Computed values

Calculations on CoSb3 in Im-3 (on the r2SCAN structure) with B3LYP yield a calculated band gap of 0.97 eV. In the lab, it shows a band gap of 0.03 eV (skutterudite, ultraviolet photoemission spectroscopy). With optB88-vdW, we obtain for paramelaconite (Cu₄O₃) (remark: in its own antiferromagnetic order) a magnetic moment of 0.00 μB per atom. With MS2, we obtain for Cs₃Sb₂I₉ (cesium antimony iodide) in P-3m1 a volume of 47.2 Å³ per atom. Measurements on it find a volume of 46.04 Å³/atom (diffraction). With vdW-DF3-opt2, we obtain for A-type praseodymium(III) oxide in P-3m1 a formation energy of -3.50 eV per atom. In experiments on Pr2O3 (P-3m1), the formation enthalpy is -3.7797 eV/atom (hexagonal, 298 K). With BLYP, we obtain for AlN (aluminum nitride) a static dielectric constant of 8.7. In the lab, it shows a static permittivity of 8.5 (wurtzite, approximate). Calculations on pyrite iron disulfide in Pa-3 with revPBE yield an elastic constant C33 of 377 GPa, an elastic constant C44 of 108 GPa and an elastic constant C66 of 108 GPa. In the lab, it shows a C44 of 105.4 GPa (pyrite, single crystal, approximate, bending and torsion). Calculations on kesterite copper zinc germanium selenide (r2SCAN-optimized structure) with HLE17 yield a calculated band gap of 0.44 eV. In experiments on it, the band gap is 1.38 eV (powder, diffuse reflectance). Calculations on CoP₂ (cobalt diphosphide) in P2₁/c with PBE yield a lattice constant a of 5.539 Å, a lattice constant b of 5.545 Å, a lattice constant c of 5.613 Å and a cell angle β of 114.35 degrees. In the lab, it shows a = 5.55, b = 5.54, c = 5.61 Å (powder, on the paper's own axes).